Task: estimate the PBE0 result for cubic Ca₃AsSb [Pm3̄m, #221] (uniaxial strain ε = -2.4% along [110]).
Answer: calculated minimum direct energy gap 1.584 eV

Q: What does PET-OMAD-S (machine-learned potential) give for orthorhombic Sc₄YN₅ [Immm, #71] (applied [100]–[010] shear of +4.5%)?
A: The elastic strain energy is 11.15 meV atom⁻¹ and the shear stress component is 6.694 GPa.

As measured, PbCsI3 (Pnma) has a formation enthalpy of -538.9 kJ/mol, or -1.117 eV/atom (solution calorimetry in DMSO).
Task: estimate the vdW-DF-C09 result for α-PbCsI₃ [Pm3̄m, #221] (remark: doubtful: it includes the strain energy of another functional's geometry).
Answer: ΔEf -1.44 eV atom⁻¹

In the lab, Ga4Mn (Im-3m) shows an ordered moment of 0.8 μB (for Mn, at 1.5 K, by neutron powder diffraction, on a polycrystal).
Q: What does DFT-PBE give for cubic Ga₄Mn [Im3̄m, #229] (uniaxial strain ε = -1% along [110])?
A: The largest atomic spin magnetic moment is 1.194 μB, the elastic strain energy is 0.820 meV atom⁻¹ and the uniaxial stress (tension positive) is -1.495 GPa.

Measurements on unstrained SiC (4H, P63mc) find a band gap of 3.25 eV (indirect).
Task: estimate the HSE06@PBE result for 4H-SiC [P6₃mc, #186] (+2% (0001) biaxial strain).
Answer: calculated band gap 3.06 eV

Task: estimate the HSE06@PBE result for HfZr3O8 [P-4m2].
Answer: calculated band gap 6.17 eV

As measured, WO2 (P21/c) has a volume of 11.09 Å³/atom (diffraction).
Q: What does DFT-PBE give for rutile-type WO₂?
A: The volume is 11.2 Å3/atom.

Task: estimate the DFT-PBE result for CuAu-type GaInAs₂.
Answer: Voigt–Reuss–Hill shear modulus 30.55 GPa, E_Hill 77.04 GPa, elastic stiffness c11 97.03 GPa, elastic stiffness c12 23.65 GPa, elastic stiffness c13 39.49 GPa and elastic stiffness c33 84.08 GPa

Task: estimate the PBE0@PBE result for a sheet of HfZrN2I2 (remark: doubtful).
Answer: electron affinity χ 3.25 eV

Task: estimate the PET-MAD-S 1.6 (machine-learned potential) result for tetragonal SnNbBa₂O₆ [P4/mmm, #123] (-1.5% (001) biaxial strain).
Answer: volume 13.7 Å3/atom

Task: estimate the DFT-r2SCAN result for monoclinic Sn₃AgAu [C2, #5].
Answer: volume 23.8 Å3/atom

Task: estimate the DFT-PBEsol result for orthorhombic In₈P₇As [Fmm2, #42].
Answer: longest In–neighbour distance in the first coordination sphere 2.620 Å

Q: What does DFT-PBEsol give for cubic AlHgCaLi [F4̄3m, #216]?
A: The density of states N(E) averaged over approximately EF ± 0.2 eV is 0.183 states/eV per atom and the Fermi velocity averaged over the Fermi surface is 4.981 10⁵ m/s.

Q: What does DFT-r2SCAN give for monoclinic Mn₂P₂O₇ [P2₁/c, #14] (remark: not the ground state)?
A: The calculated band gap is 2.92 eV.

In experiments on unstrained VAg3O4 (C2/c), the volume is 14.55 Å³/atom (153 K, diffraction).
Task: estimate the DFT-PBEsol result for monoclinic VAg₃O₄ (-0.75% (001) biaxial strain).
Answer: volume 13.9 Å3/atom

Task: estimate the SevenNet-0 (machine-learned potential) result for cubic Ga₃AlN₄ [Pm3̄m, #221].
Answer: ΔEf -0.38 eV atom⁻¹

Task: estimate the DFT-PBEsol result for AlGaP2 [P3m1].
Answer: lowest optical phonon frequency at Γ (imaginary shown as negative) 85.76 cm^-1, average high-frequency dielectric constant 9.459 and polarization-averaged long-wavelength refractive index 3.075

Task: estimate the DFT-PBE result for hexagonal Ni₃Mn₅Ti₂Hf₂ [P6₃/mmc, #194].
Answer: magnetization M 0.17 μB per atom

Q: What does PET-OMat-S+D3(BJ) (machine-learned potential) give for trigonal SnMgN₂ [P3m1, #156] (remark: without LO-TO splitting)?
A: The top zone-centre optical mode is 646 cm^-1.

Task: estimate the DFT-PBE result for Pb2ZrTiO6 [P4/mmm] (remark: doubtful).
Answer: effective mass of electrons 0.76 mₑ

Task: estimate the HSE06@PBE result for Ga3P2As [Cc] (-3% biaxial strain in the (001) plane, other dimensions held).
Answer: calculated band gap 1.88 eV

Q: What does r2SCAN+rVV10 give for hexagonal MoZrN₂ [P6̄m2, #187] (+1.5% biaxial (0001) strain at constant perpendicular cell length)?
A: The density of states N(E) averaged over approximately EF ± 0.2 eV is 0.216 states/eV per atom.

Task: estimate the HSE06@PBE result for tetragonal GaYN₂ [P4̄m2, #115] (uniaxial strain ε = +0.75% along [001]).
Answer: calculated minimum direct energy gap 2.789 eV

Q: What does MACE-MPA-0 (machine-learned potential) give for orthorhombic ZnCdGeO₄ [Imma, #74]?
A: The ΔEf is -1.48 eV atom⁻¹.